Simulation summary

compound & space group & system & functional & remark & result & experiment \\
\hline
NiCoAl$_{2}$ & P4/mmm, No. 123 & - & r²SCAN & - & density of states within about 0.2 eV of the Fermi level 0.546 states/eV per atom; mean Fermi velocity 3.646 10⁵ m/s & - \\
zinc-blende GaAs & F-43m & +4.5% uniaxial strain along [110] & DFT-LDA & - & volume 23.0 Å³/atom & unstrained GaAs (F-43m): volume = 22.59 Å³/atom (diffraction) \\
SrPbTi2S6 & P4/mmm & - & DFT-LDA & doubtful: it includes the strain energy of another functional's geometry & formation energy -1.31 eV/atom & - \\
Ga4P2AsSb & P-42m & - & GFN1-xTB (tight binding) & - & volume 24.3 Å³/atom & - \\
paraelectric hexagonal YMnO$_{3}$ & - & - & GGA-PBE & - & formation energy -2.66 eV/atom & - \\
CdAs2 & I4122 & +2% biaxial strain in the (001) plane & PW91 & - & energy relative to the unstrained cell 3.474 meV/atom; mean in-plane stress, positive in tension 1.042 GPa & - \\
Mn6IrNiN2 & P4/mmm & - & GGA-PBEsol & - & density of states within about 0.2 eV of the Fermi level 1.227 states/eV per atom & - \\
rock-salt LiBr & - & +3.6% [001]/[110] shear strain & PET-OMat-S (machine-learned potential) & - & lowest optical phonon at the zone centre (negative if imaginary) 138.6 cm⁻¹ & - \\
LiCrS$_{2}$ & C2/m, No. 12 & - & GGA-PBEsol & - & volume 14.9 Å³/atom & LiCrS2 (P-3m1): volume = 15.57 Å³/atom (diffraction) \\
Pd$_{5}$GaAs & P4/mmm, No. 123 & under uniaxial strain of +0.5% in the [110] direction & SevenNet-l3i5 (machine-learned potential) & - & volume 15.9 Å³/atom & - \\
CoNiSi$_{2}$ & P2$_{1}$, No. 4 & -3.6% axial strain along [100] at fixed cross-section & PET-OMAD-S (machine-learned potential) & - & energy relative to the unstrained cell 16.21 meV/atom; uniaxial stress, positive in tension -14.16 GPa & - \\
RbTlPtI$_{6}$ & F$\bar{4}$3m, No. 216 & - & HSE06@PBE & - & calculated band gap 0.83 eV & - \\
ScYBiAlO$_{6}$ & R3, No. 146 & - & GGA-PBE & - & elastic Debye temperature 457.4 K & - \\
GeBi$_{3}$GaTe$_{7}$ & P3m1, No. 156 & - & rVV10 & - & density of states within about 0.4 eV of the Fermi level 0.310 states/eV per atom & - \\
B2 RuSi & - & under uniaxial strain of -2% in the [110] direction & GGA-PBE & - & density 8.516 g/cm³; mean distance to the nearest neighbour 2.511 Å; shortest distance from Si to its first shell of neighbours 2.511 Å; longest distance from Si to its first shell of neighbours 2.566 Å; mean transverse strain 0.755 % & unstrained RuSi (β, B2, Pm-3m): density = 8.5 g/cm³ \\
ordered CdSnS$_{1.5}$Te$_{0.5}$ & Pmmm, No. 47 & - & DFT-LDA & - & density of states within about 0.2 eV of the Fermi level 0.174 states/eV per atom & - \\
VFe2Al & Fm-3m & -4.5% uniaxial strain along [001], other dimensions held & r²SCAN & - & energy relative to the unstrained cell 36.67 meV/atom; uniaxial stress, positive in tension -24.37 GPa & - \\
SnWO$_{5}$ & Pmc2$_{1}$, No. 26 & - & GGA-PBEsol & - & volume 16.4 Å³/atom & - \\
In2Ga2N3As & Pmm2 & +1.5% biaxial strain in the (100) plane & GGA-PBEsol & - & energy relative to the unstrained cell 4.247 meV/atom; mean in-plane stress, positive in tension 2.818 GPa & - \\
InVC$_{2}$ & P6$_{3}$mc, No. 186 & - & GGA-PBEsol & without LO-TO splitting & highest zone-center phonon frequency 893 cm-1 & - \\
CoFe$_{2}$O$_{4}$ & Fd$\bar{3}$m, No. 227 & - & PBE+U & - & calculated band gap 0.71 eV & - \\
monoclinic Y$_{2}$O$_{3}$ & - & - & GGA-PBE & - & density 5.369 g/cm³; mean distance to the nearest neighbour 2.243 Å; lattice constant a 14.06 Å; lattice constant b 3.502 Å; lattice constant c 8.654 Å; β of the conventional cell 100.4 ° & density = 5.43 g/cm³ (monoclinic), a = 13.892, b = 3.494, c = 8.614 Å (synchrotron powder XRD, on the paper's own axes) \\
Sc6InN7 & R-3m & -1% biaxial strain in the (0001) plane & GGA-PBEsol & - & volume 11.2 Å³/atom & - \\
SnGe3 & R3m & +1% biaxial strain in the (0001) plane & LAK & - & density of states within about 0.2 eV of the Fermi level 0.026 states/eV per atom & - \\